First-principles data

| Crystal | Symmetry | System | Theory | Remark | Result | measured |
|---|---|---|---|---|---|---|
| Sc4ZnCdGa2 | P4/mmm, #123 | - | SevenNet-0 (machine-learned potential) | - | elastic constant C44 17.44 GPa; Poisson's ratio (Hill average) 0.429; longitudinal speed of sound in a polycrystal 4.054 km/s; transverse speed of sound in a polycrystal 1.425 km/s; elastic Debye temperature 178.4 K | - |
| Mg4CdSnS6 | P2/m, #10 | - | hybrid DFT (HSE06) | - | energy of formation -1.19 eV per atom | - |
| Al2SSe2 | I4_1md, #109 | at 1 GPa | DFT (r2SCAN) | - | volume 26.4 Å³ per atom | - |
| C10H2Cl2O2S2 | P2_1/c, #14 | at 4 GPa | r²SCAN+D3(BJ) | - | longest distance from H to its first shell of neighbours 1.077 Å; change in volume -15.65 % | - |
| LiCrTe2 | P-3m1, #164 | spins up-up-down | LDA+U | - | largest spin moment on one atom 3.491 μB; energy relative to the parallel start -6.484 meV per Cr atom | LiCrTe2 (P-3m1): ordered moment = 3.09 μB (for Cr, 1.8 K, neutron powder diffraction) |
| MnCu14Sn | P4/mmm, #123 | - | optB88-vdW | doubtful: it includes the strain energy of another functional's geometry | energy of formation 0.07 eV per atom | - |
| SrCu3Al2 | P6/mmm | - | DFT (r2SCAN) | - | volume 17.1 Å³ per atom | - |
| YSO | Cm, #8 | - | hybrid DFT (HSE06) | - | theoretical smallest direct gap 3.654 eV | - |
| SbAl4PAs4 | Imm2, #44 | at 4 GPa | r²SCAN+rVV10 | - | density of states within about 0.2 eV of the Fermi level 0.261 states/eV per atom | - |
| Y3PdNiCuSi3 | P-6, #174 | +1.2% biaxial strain in the (0001) plane | DFT (r2SCAN) | - | lattice constant a 7.020 Å; lattice constant c 3.772 Å; density 5.979 g/cm³; mean distance to the nearest neighbour 2.663 Å; shortest distance from Pd to its first shell of neighbours 2.788 Å; longest distance from Pd to its first shell of neighbours 2.858 Å | - |
| Zr8Pt4Zn3Hg | Immm, #71 | - | DFT (r2SCAN) | - | density of states within about 0.4 eV of the Fermi level 0.880 states/eV per atom | - |
| KScRu2O6 | P4/mmm, #123 | at 12 GPa | AM05 | - | volume 10.7 Å³ per atom | - |